Calculated properties

1. Ba4AlSn3 (space group Pmm2), +3.6% biaxial strain in the (001) plane: DFT-PBE lattice constant a 4.864 Å, lattice constant b 5.480 Å, lattice constant c 12.51 Å, density 4.645 g/cm³, mean distance to the nearest neighbour 3.341 Å, shortest distance from Sn to its first shell of neighbours 2.936 Å
2. rutile tin(IV) oxide, +0.75% uniaxial strain along [100]: rigid-ion Morse (force field) energy relative to the unstrained cell 0.381 meV/atom, uniaxial stress, positive in tension 1.356 GPa
3. Ba2TiNbO6 (space group P4/mmm), at 5 GPa: DFT-PBE density of states within about 0.2 eV of the Fermi level 0.194 states/eV per atom
4. TaVO5 (space group P2_1/m), +2.4% biaxial strain in the (001) plane: PBE+D3(BJ) (remark: doubtful) mean electron effective mass 1.87 m_e
5. RbCuH2O2 (space group C2): DFT-r2SCAN mean electron effective mass 0.78 m_e
6. Ge2CO6 (space group C2): DFT-PBE calculated smallest direct gap 3.453 eV
7. Ga2BiSe4 (space group P4/nnc): HSEsol calculated band gap 2.74 eV
8. HfNb3 (space group P-6m2): DFT-r2SCAN volume 19.3 Å³/atom
9. face-centered cubic columbium: GFN1-xTB (tight binding) volume 19.1 Å³/atom; vs experimental value: Nb (Im-3m): volume = 17.98 Å³/atom (diffraction)
10. Tb5Eu3Pt2In2 (space group F-43m): PBE+U volume 29.2 Å³/atom
11. hexagonal lithium zinc antimonide (space group P6_3mc): DFT-PBEsol calculated band gap 0.37 eV
12. cubic Sc2O3 (space group Ia-3): DFT-r2SCAN mean electron effective mass 1.11 m_e
13. MoSeTe, sheet: DFT-PBE (remark: doubtful) electron affinity 4.23 eV
14. ZrPtAs2Br2 (space group Pm), on the lattice of ZrPtP2Br2: rev-vdW-DF2 (remark: doubtful) density of states within about 0.2 eV of the Fermi level 0.284 states/eV per atom
15. Ag3Cu3Sn2 (space group Pm), +1% uniaxial strain along [001]: DFT-PBE longest distance from Ag to its first shell of neighbours 3.113 Å, mean transverse strain -0.352 %
16. ZrWPBr (space group Pmm2): PET-OMAD-S (machine-learned potential) (remark: without LO-TO splitting) highest zone-center phonon frequency 406 cm-1